Calculated properties

K2CuIrH6(11-20) surface (P-3m1, No. 164), 5.6-Å-thick slab
functional: vdW-DF3-opt1
computed band gap: 1.6 eV

Ba4TeI4 (C2/m, No. 12)
functional: DFT-HSE06
computed band gap: 0.0 eV

LaRh4In6 (I-42m, No. 121)
functional: r²SCAN+SOC
computed band gap: 0.0 eV

LaYGeSe (R3m), (11-20) surface, 6.3 Å film
functional: HSE12s
computed band gap: 0.0 eV

MgTe, thin (010)-oriented layer, around 14 Å in thickness
functional: DFT-PBEsol
computed band gap: 2.4 eV

InAl5Sb2As4 (Pm, No. 6)
functional: DFT-PBEsol
computed band gap: 0.5 eV

MgAuCu2(100) surface (I4/mmm, No. 139), 5.8-Å-thick slab
functional: HSEsol+SOC
computed band gap: 0.0 eV

TaAuAg, (110) film, about 8 Å thick, with Mg for the outermost Ag
functional: DFT-HSE06
computed band gap: 0.0 eV

Ca2PN3(001) surface (Cmce, No. 64), 5.6-Å-thick slab
functional: GW (G₀W₀@r²SCAN)
computed band gap: 3.9 eV

BaLaAu4, thin (11-20)-oriented layer, around 7 Å in thickness, indices relative to the ordered structure's axes, outermost Au exchanged for Ag
functional: DFT-HSE06
computed band gap: 0.0 eV

HfZrSn2S8, (100) film, about 12 Å thick, with Te for the outermost S
functional: DFT-HSE06
computed band gap: 0.6 eV

Y2Ni6B(111) surface (Fm-3m, No. 225), 13.4-Å-thick slab
functional: r²SCAN+rVV10
computed band gap: 0.0 eV

ZrTiNbN3(010) surface (C2/c, No. 15), 4.7-Å-thick slab
functional: HSE12s
computed band gap: 0.0 eV

Nb3WSe8 (Cm, No. 8), 2D sheet, thickness of 2 layers
functional: HSE06+D3(BJ)
computed band gap: 0.0 eV

BiSb3Se4Te2 (Cm, No. 8), 2D sheet, 1 ML
functional: HSE06+D3
computed band gap: 1.4 eV

YCu3P2(001) surface (C2/m, No. 12), 19.0-Å-thick slab
functional: DFT-r2SCAN
computed band gap: 0.0 eV

AgCu5(010) surface (Cmmm, No. 65), 5.5-Å-thick slab
functional: HISS
computed band gap: 0.0 eV

CeRu2CP (Cmcm, No. 63)
functional: TASK
computed band gap: 0.0 eV

Y4Ru3Ni, thin (100)-oriented layer, slab thickness ca. 7 Å, Miller indices {110} referred to the underlying cubic lattice
functional: DFT-HSE06
computed band gap: 0.0 eV

CoPdZrSi2 (F222, No. 22)
functional: DFT-HSE06
computed band gap: 0.0 eV

ordered GaP0.6As0.4(100) surface (C2, No. 5), 17.5-Å-thick slab
functional: DFT-PBEsol
computed band gap: 1.0 eV
experimental value: bulk GaP0.6As0.4 (alloy, F-43m): band gap = 2.1 eV (300 K)

ordered MgGeSb1.5As0.5 (C2, No. 5)
functional: DFT-HSE06
computed band gap: 1.0 eV

La4PdNi(101) surface (P4/mcc, No. 124), 7.1-Å-thick slab
functional: WC
computed band gap: 0.0 eV

Ba3Pd7In2 (C2/m, No. 12)
functional: AM05
computed band gap: 0.0 eV

Pb3SnS4(010) surface (P2_1/m, No. 11), 6.2-Å-thick slab
functional: DFT-HSE06
computed band gap: 1.2 eV

ordered Cd0.6Zn0.4Se0.4Te0.6(11-20) surface (R3m, No. 160), 8.7-Å-thick slab
functional: HISS
computed band gap: 2.6 eV

Nb2Co3Sn (P63/mmc), (10-10) surface, 4.3 Å film
functional: DFT-HSE06
computed band gap: 0.0 eV

Hf5C4N (Immm), (010) surface, 4.6 Å film
functional: optPBE-vdW
computed band gap: 0.0 eV

CaCuO2(110) surface (Cmmm, No. 65), 18.9-Å-thick slab
functional: HISS
computed band gap: 0.0 eV
experimental value: bulk CaCuO2 (P4/mmm): band gap = 1.5 eV

Co2Pt4Ni3 (C2/m), (001) surface, 12.8 Å film
functional: DFT-HSE06
computed band gap: 0.0 eV

scheelite-type BaWO4 (I4_1/a, No. 88)
functional: GW (G₀W₀@HSE06)
computed band gap: 7.4 eV

ScCuSSe(100) surface (C2/m, No. 12), 6.2-Å-thick slab
functional: HISS
computed band gap: 2.1 eV